According to GW (G₀W₀@r2SCAN), B3N2As in C222 has a calculated minimum direct band gap of 1.752 eV.
According to HSE06, KLi2BP2 in I4/mmm has a calculated minimum direct band gap of 2.271 eV.
At the TM level, LaTeO3F in P-1 (+1% uniaxial strain along [100]) shows a calculated minimum direct band gap of 3.873 eV.
According to SCAN, Al5PBi2Sb2 in R3m (+1.6% biaxial strain in the (0001) plane) (remark: doubtful: the gap is so narrow that the bands may be crossed or inverted) has a calculated minimum direct band gap of 0.058 eV.
According to HSE03, spinel CdIn2O4 (-2% equibiaxial strain in (110)) has a calculated minimum direct band gap of 2.417 eV.
At the r2SCANh level, BeHg4Te5 (beryllium mercury telluride) in I-4 shows a calculated minimum direct band gap of 0.719 eV.
At the PBEsol level, vacancy-ordered double perovskite Cs2TiBr6 shows a calculated minimum direct band gap of 1.545 eV.
According to r2SCAN+rVV10, Pt2S3Se in Pm has a calculated minimum direct band gap of 0.856 eV.
At the SCAN level, LiNbO3-type MgTiO3 in R3c (-1.5% uniaxial strain along [0001]) shows a calculated minimum direct band gap of 4.017 eV. In experiments on unstrained MgTiO3 (R-3), the band gap is 3.7 eV (298 K).
According to DD-PBE0, MgBeZn2O4 (magnesium beryllium zinc oxide) in I-42m has a calculated minimum direct band gap of 4.769 eV.
According to rSCAN, In4PAs3 in P-4m2 has a calculated minimum direct band gap of 0.255 eV.
According to r2SCANh+SOC, Sr2SnO4 (strontium tin oxide) in Cmce has a calculated minimum direct band gap of 4.684 eV. In the lab, it shows an optical gap of 4.6 eV (roughly, at an unstated temperature, by optical absorption).
At the r2SCAN+rVV10 level, SnBiO2I in I4mm shows a calculated minimum direct band gap of 2.191 eV.
At the r2SCAN level, Ba3GeO5 in P-43m shows a calculated minimum direct band gap of 2.914 eV.
According to r2SCAN0, ordered Mg0.75Hg0.25Se in P-43m has a calculated minimum direct band gap of 3.181 eV.
At the HSE06 level, LiLu2NbO6 (lithium lutetium niobium oxide) in R3 (at the lattice parameters of LiSc2NbO6) shows a calculated minimum direct band gap of 5.559 eV.
At the PBEsol level, AlGa3TiO8 in Cm shows a calculated minimum direct band gap of 2.614 eV.
At the r2SCAN level, full-Heusler NbFe2Al in Fm-3m (+2% biaxial strain in the (110) plane, other dimensions held) shows a calculated minimum direct band gap of 0.489 eV.
According to rMS-RPBEl, ordered MgS0.25Te0.75 in Cm (+2% equibiaxial strain in (001)) has a calculated minimum direct band gap of 2.326 eV.
At the HSE06 level, CuAu-ordered CuInS2 shows a calculated minimum direct band gap of 1.200 eV. In experiments on CuInS2 (I-42d), the band gap is 1.56 eV (powder, optical transmission).
At the mBEEF level, SrCrO4 (strontium chromium oxide) in I41/amd (at the lattice parameters of CaCrO4) shows a calculated minimum direct band gap of 2.586 eV.
At the PBEsol level, Lu2S2Te in Immm (at the lattice parameters of Sc2S2Te) shows a calculated minimum direct band gap of 1.347 eV.
At the HSE06 level, Ga4C3 (gallium carbide) in R-3m (+1.6% equibiaxial strain in (0001)) shows a calculated minimum direct band gap of 1.946 eV, a strain energy Es of 7.974 meV per atom and a mean in-plane stress (negative in compression) of 6.274 GPa.
At the HSE06 level, ordered Mg0.5Hg0.5S in R-3m shows a calculated minimum direct band gap of 3.040 eV.
According to HSE06+D3, LaClBrI in R3m has a calculated minimum direct band gap of 3.962 eV.
According to HSE12, Sn4PbSeTe4 in R3m has a calculated minimum direct band gap of 0.648 eV.
According to MS-PBEl, LiVOsGe in F-43m (on the lattice of LiVOsSi) has a calculated minimum direct band gap of 1.099 eV.
According to rVV10, BaO (barium oxide) in P63mc (at the lattice parameters of PbO) has a calculated minimum direct band gap of 2.895 eV. Experiment gives unstrained BaO (NaCl type, Fm-3m) a smallest direct gap of 3.98 eV (single crystal, 2 K, direct gap at X point).
According to r2SCAN, PbCdSe2 in P4/nmm has a calculated minimum direct band gap of 1.274 eV.
According to HSE06, CdScAsS in R3m has a calculated minimum direct band gap of 2.569 eV.
According to HSE06, MgZnCd5Te7 (magnesium zinc cadmium telluride) in Cm has a calculated minimum direct band gap of 1.764 eV.
At the B3PW91 level, ordered Sc0.5Al0.5N in C2/m (under uniaxial strain of +2% in the [100] direction) shows a calculated minimum direct band gap of 3.102 eV.